{"formula": "cubic perovskite RbPbCl3", "sg": "Pm-3m", "case": "at 2 GPa", "xc": "r²SCAN", "electron effective mass [m_0]": 0.25}
{"formula": "Sc2GaAlO6", "sg": "P-6m2", "case": "-2.4% biaxial strain in the (11-20) plane", "xc": "GGA-PBEsol", "out-of-plane strain ε⊥ for the (11-20) orientation [%]": 2.499}
{"formula": "Co2LaCeSi2", "sg": "P4mm", "xc": "GGA-PBEsol", "maximum site-projected spin moment [μB]": 0.473}
{"formula": "FeCo2Si", "sg": "Fm-3m", "xc": "PET-OMat-S (machine-learned potential)", "formation energy from the elements [eV atom⁻¹]": -0.37, "experimental value": "formation enthalpy -154 kJ/mol (powder, 298 K, high-temperature direct synthesis calorimetry)"}
{"formula": "Ta2O5", "sg": "Cmmm", "case": "+2.4% uniaxial strain along [010], other dimensions held", "xc": "PW91", "calculated minimum direct band gap [eV]": 2.793, "experimental value": "unstrained Ta2O5 (Amm2): band gap 4.0 eV (powder, diffuse reflectance)"}
{"formula": "CdPbSeTe", "sg": "P3m1", "xc": "GGA-PBEsol", "average volume per atom [Å^3/atom]": 35.3}
{"formula": "2H-MoTe2", "sg": "P63/mmc", "xc": "LDA", "average volume per atom [Å^3/atom]": 24.4, "experimental value": "volume 24.96 Å³/atom (diffraction)"}
{"formula": "Cr6GdGe6", "sg": "P6/mmm", "xc": "PBE+U", "maximum site-projected spin moment [μB]": 6.900}
{"formula": "In2GaAlO6", "sg": "P-6m2", "xc": "GGA-PBE", "remark": "doubtful: it includes the strain energy of another functional's geometry", "formation energy from the elements [eV atom⁻¹]": -1.93}
{"formula": "ZrSeS", "sg": "Imma", "xc": "SCAN", "calculated minimum direct band gap [eV]": 0.345}
{"formula": "β-quartz silica", "case": "-0.5% uniaxial strain along [11-20]", "xc": "non-SCC DFTB (tight binding)", "average volume per atom [Å^3/atom]": 13.0, "experimental value": "unstrained SiO2 (P6222): volume 13.23 Å³/atom (diffraction)"}
{"formula": "Fe2PBr", "sg": "R-3m", "xc": "LDA", "average vF [10⁵ m/s]": 1.491, "maximum site-projected spin moment [μB]": 0.966}